DFT results

HSE06 gives GaPSe2S2 in P222 a calculated smallest direct band-gap energy E_g,dir of 2.82 eV. r2SCAN predicts that Ti3ON(010) surface in Imm2 has a surface energy per unit area of 1.6 J/m^2. HSE06 gives NiTiTeO6 in P42nm (temperature: 300, grain: 50) a fractional four-phonon scattering rate Γ_4/Γ_tot of heat-carrying phonons at 300 K from the HSE06 Boltzmann transport equation (BTE) of 3.2 %, a mean free path above which phonons carry half of the heat at 300 K (Boltzmann transport, HSE06) of 78.9 nm and a ratio of polycrystalline to single-crystal lattice thermal conductivity for 50 nm grains at 300 K in HSE06 of 44.2 %. Boltzmann equation in the hybrid HSE06 predicts that chalcopyrite CdSiAs2 in I-42d (temperature: 300) has an orientationally averaged κ_ph at T = 300 K from the BTE with HSE06 force constants of 8.44 W/mK, a smallest principal value of the HSE06 BTE lattice thermal conductivity tensor at 300 K of 7.83 W/mK, a κ_L anisotropy (max/min) at 300 K from the HSE06 phonon BTE of 1.12 and an average phonon linewidth-to-frequency ratio at 300 K from the Boltzmann transport equation with HSE06 of 0.93 %. strained cells' stresses (r2SCAN) gives BaTa8O14 in Pbam a longitudinal elastic constant supplied to AMSET of 370 GPa. HSEsol gives Sb2TeBr in R-3m a volume of 33 Å^3/atom. r2SCAN+rVV10 gives Hf5Ge3 in P63/mcm a mass density of 12.27 g/cm^3, an energy above the lowest-energy combination of other phases of 8 meV/atom, a cohesive energy of 6.47 eV atom⁻¹ and a density of states at the Fermi energy of 0.36 per eV per atom. r2SCAN gives Ni6ZnSb in P-6m2 an rms Fermi velocity of 2.42 10⁵ m/s, an ω_p,a of 2.41 eV, a Drude plasma frequency for E ∥ b of 2.41 eV and a Drude plasma frequency for E ∥ c of 3.51 eV. Measurements on Cu3VSe4 (P-43m) find a thermal conductivity of 7.07 W/(m K) (polycrystal, 99% dense, 323 K, less the electrons' part, laser flash with Dulong-Petit heat capacity). HSE06 predicts that Cu3VSe4 in P-43m (temperature: 300) has a largest eigenvalue of the κ_l tensor at 300 K (HSE06 + BTE) of 5.40 W/mK, an average isotopically pure lattice thermal conductivity at 300 K (BTE, HSE06) of 5.48 W/mK, a fractional four-phonon scattering rate Γ_4/Γ_tot of heat-carrying phonons at 300 K from the HSE06 Boltzmann transport equation (BTE) of 12.4 %, a mean free path above which phonons carry half of the heat at 300 K (Boltzmann transport, HSE06) of 101.4 nm, a κ_L along a at 300 K (HSE06, BTE) of 5.40 W/mK and a lattice thermal conductivity κ_b at 300 K from HSE06 BTE calculations of 5.40 W/mK. In the lab, ZrS3 (P21/m) shows an optical gap of 2.08 eV (ZrSe3 type, single crystal, indirect exciton gap, E perpendicular to b, optical absorption). HSE06 predicts that ZrS3 in P21/m has a calculated VBM–CBM gap of 2.0 eV. r2SCAN predicts that Ni5Al2Ge in Cmmm has a calculated VBM–CBM gap of 0.0 eV. r2SCAN gives GeNb2O6 in C2/c a volume of 13 Å^3/atom. r2SCAN predicts that Nb2MoB2 in P4/mbm has a modulus of rigidity (G) of 197 GPa and a Young's modulus of elasticity of 477 GPa. r2SCAN+rVV10 predicts that antiperovskite La3PbC has an E_f of -0.6 eV atom⁻¹. Boltzmann equation in r2SCAN+rVV10 gives HgGaSbTe in R3m a relative coherence contribution to the lattice thermal conductivity at 300 K (BTE, r2SCAN) of 3.45 % and an average frequency-normalised phonon linewidth at 300 K (Boltzmann transport, r2SCAN) of 4.53 %. r2SCAN predicts that SrIrGa4 in Pmma has a spin polarization of the current (negative for minority spin) of 0.00 %, a lowest intraband plasma frequency over all polarization directions of 3.09 eV, a ħω_p (largest principal component) of 4.50 eV, a ρ × λ of 22.5 10⁻¹⁶ Ω m², a resistivity times electron mean free path along the axis where the product is smallest of 17.2 10⁻¹⁶ Ω m² and a ρλ along the worst axis of 32.2 10⁻¹⁶ Ω m². r2SCAN predicts that Ru3SnC in Pm-3m has a volume of 13 Å^3/atom. perturbation theory (r2SCAN) predicts that ThPtSn in F-43m has an electronic contribution to the dielectric constant as entered in AMSET of 21.9. r2SCAN, for the best-conducting or the mean polarisation predicts that ScZrNi2Sn2 in R3m (remark: above a zero of ε1 at 0.87 eV that is too damped to count) has an energy ħω_pl of the lowest plasma resonance (highest-conductivity or mean polarisation) of 14.95 eV. r2SCAN gives Y5CdTe4 in I4/m a phonon-limited resistivity at 300 K along the most conductive direction (r2SCAN) of 53.90 μΩ·cm, a resistivity anisotropy ρ_max/ρ_min (r2SCAN) of 1.08, a Ziman resistivity ρ_e-ph at T = 77 K (r²SCAN) of 10.68 μΩ·cm, a phonon-limited temperature coefficient of resistivity α (r2SCAN, 300 K) of 0.350 % per K, a τ_Drude (300 K, r2SCAN) of 14.6 fs and a ħω_p (r²SCAN) of 2.43 eV. perturbation theory (r2SCAN) predicts that β-As2Te3 in R-3m has an electronic contribution to the dielectric constant as entered in AMSET of 46.8. harmonic phonons (r2SCAN+U, with PBEsol+U's Born charges) predicts that LiTiVO4 in Imma has a r2SCAN+U frequency of the lowest zone-center optical mode (imaginary reported as negative) of 72 cm⁻¹, an ω_max(Γ) (r2SCAN+U, no LO-TO splitting) of 641 cm⁻¹, a lowest vibrational frequency among modes that double the unit cell (r2SCAN with Hubbard U, negative for an unstable mode) of -119 cm⁻¹, a largest imaginary phonon frequency (r2SCAN+U, reported as negative, 0 if none) of -119 cm⁻¹ and a phonon ω_max (r2SCAN+U) of 696 cm⁻¹. r2SCAN+rVV10 gives CaGa2Si2O8 in P-1 a net magnetic moment μ of 0.0 μB/atom. r2SCAN predicts that Y2Zn3 in Cmcm has a mass density of 5.80 g/cm^3, an energy above the lowest-energy combination of other phases of 25 meV/atom, a cohesive energy of 2.93 eV atom⁻¹ and a density of states at the Fermi energy of 0.68 per eV per atom.